DFT results

We ran r²SCAN on Y2Ti2O7 (space group P21) and found that its formation energy per atom is -3.65 eV per atom. In experiments on Y2Ti2O7 (Fd-3m), the formation enthalpy is -3874 kJ/mol, or -3.65 eV/atom (298 K).
We ran r²SCAN+rVV10 on NeCs2PdBr6 (space group Fm-3m) and found that its crystal density is 4.55 g/cm³, its energy relative to the most stable decomposition products is 21 meV/atom and its cohesive energy is 2.55 eV per atom.
We ran r²SCAN on Be16UC9 (space group R-3m) (wavelength: 633, thickness: 10) and found that its optical reflectance for 633 nm light is 26 %, its negative of the ratio of the real to the imaginary part of the permittivity at 633 nm is 0.00, its CIE 1976 lightness (L*) is 60, its a* (CIE 1976 L*a*b*) is 1, its b* component in CIE L*a*b* color space is -3 and its CIELAB chroma C*ab is 3.
We ran HSE on MoPbSr2O6 (space group C2/m) and found that its theoretical energy band gap is 2.00 eV.
We ran r²SCAN+D4 on SeBr4 (space group I-42m) and found that its crystal density is 3.76 g/cm³. Experiment gives SeBr4 (phase not stated) a density of 4.029 g/cm³.
We ran r²SCAN+rVV10 on TlAuCl4 (space group C2/c) and found that its atomic volume is 27.1 A^3/atom. When it is measured, the volume is 28.26 Å³/atom (diffraction).
When CuBaNaO3 (space group Cmcm) is calculated with r²SCAN+rVV10, the atomic volume is 14.2 A^3/atom.
When TiMoO2(PO4)2 (space group P4/n) is calculated with r²SCAN+rVV10, the formation energy per atom is -2.53 eV per atom.
We ran the Bethe-Salpeter equation (on r²SCAN's bands) on L-Mg2NF (gap: HSE06) and found that its Bethe-Salpeter binding energy Eb of the first singlet exciton is 0.368 eV, its E(first bright exciton) − E(S1) is 0.000 meV, its first bright exciton's total oscillator strength is 0.66 per nm³, its polarization-maximized oscillator strength of the lowest bright excitonic transition is 2.0 per nm³ and its ΔEST is 50.6 meV.
When HfC2N4 (space group Pn-3m) is calculated with r²SCAN+rVV10, the low-frequency dielectric constant is 4.9.
When WNaO3 (space group Im-3) is calculated with r²SCAN, the root-mean-square band velocity at EF is 8.12 10⁵ m/s.
We ran HSE on WHfLi2O6 (space group R3) and found that its theoretical Eg^dir is 4.74 eV.
We ran r²SCAN+rVV10 on Ti16SrBa15O48 (space group Imm2) and found that its theoretical energy band gap is 2.55 eV.
When KTlCuCl3 (space group Cmcm) is calculated with optB86b-vdW, the total magnetic moment per atom is 0.00 μB/atom.
We ran PBEsol, quasi-harmonic to first order on MoP2 (space group Cmc21) and found that its average linear thermal expansion coefficient at 300 K (PBEsol) is 5.3 ppm/°C, its average linear thermal expansion coefficient from 300 to 1000 K calculated with PBEsol is 6.1 ppm/°C, its average Grüneisen parameter at 300 K (PBEsol) is 1.23 and its isochoric thermal pressure coefficient at 300 K calculated with the PBEsol functional is 2.96 MPa/K.
We ran r²SCAN on ScNa2IO6 (space group R-3) and found that its theoretical Eg^dir is 3.16 eV.
We ran r²SCAN+D4 on ArTiH2Se4 (space group Pmn2_1) and found that its theoretical Eg^dir is 0.35 eV.
When CaK2SiTe4 (space group I-42m) is calculated with r²SCAN+rVV10, the crystal density is 4.03 g/cm³, the energy relative to the most stable decomposition products is 33 meV/atom and the cohesive energy is 3.40 eV per atom.
We ran r²SCAN on ScNaO2 (space group Fddd) and found that its atomic volume is 11.4 A^3/atom. Experiment gives ScNaO2 (R-3m) a volume of 11.77 Å³/atom (diffraction).
We ran r²SCAN on AlZn4Na (space group P-6m2) and found that its crystal density is 5.04 g/cm³, its energy relative to the most stable decomposition products is 44 meV/atom, its cohesive energy is 1.79 eV per atom and its electronic DOS g(EF) is 0.31 per eV per atom.
When BeB2S4 (space group P4_2/m) is calculated with r²SCAN, the low-frequency dielectric constant is 4.2.
We ran DD-r²SCANH with spin-orbit coupling on orthorhombic perovskite MgGeO3 and found that its theoretical energy band gap is 6.36 eV. As measured, MgGeO3 (Pbca) has an optical gap of 5.68 eV (polycrystal, 295 K, diffuse reflectance).
We ran HSE on SrRa2I6 (space group P-62m) and found that its theoretical energy band gap is 3.75 eV.
When TaCuRb2Se4 (space group Fddd) is calculated with r²SCAN+rVV10 with independent particles and HSE06's gap, at 589 nm, the birefringence Δn at 589 nm for a photon energy below the direct gap is 0.233 and the refractive index n at 589 nm (below the direct band gap) is 2.40.
When RbKI2Br4 (space group P-1) is calculated with r²SCAN+rVV10, the total magnetic moment per atom is 0.00 μB/atom.
We ran PBEsol, with the gap widened to HSE06's on Pb2TeI2 (space group R-3m) (carriers: electrons) and found that its electronic part of the relative permittivity after widening the bandgap to that of HSE06 is 9.0 and its total (electronic + ionic) dielectric constant with the gap shifted to that of HSE06 is 42.7.
We ran r²SCAN on Ca2H2Te (space group P-3m1) and found that its atomic volume is 21.3 A^3/atom.
When SrLiAs (space group Pnma) is calculated with HSE, the atomic volume is 23.1 A^3/atom. When it is measured, the volume is 23.13 Å³/atom (295 K, diffraction).
When GaTeCl (space group Pnnm) is calculated with r²SCAN+rVV10, the maximum eigenvalue of the hole effective-mass tensor is 2.70 m0, the vertical energy spacing from the valence band edge to the next band below is 0.17 eV, the minimum interband spacing to the next-higher band over near-edge electron states is 0.00 eV, the closest approach in energy of the top valence band to the next lower band around the VBM is 0.00 eV, the in-plane m*h,min is 0.20 m0 and the in-plane hole effective mass anisotropy (max/min) is 4.4.
We ran PBEsol, Reuss's bound at 300 K on PaAs (space group Fm-3m) and found that its PBEsol-calculated K_Reuss at 300 K is 123 GPa.
When BeCN2 (space group Cmc21) is calculated with HSE, the total magnetic moment per atom is 0.00 μB/atom.
We ran r²SCAN on BiNaO3 (space group Pnma) and found that its formation energy per atom is -1.24 eV per atom.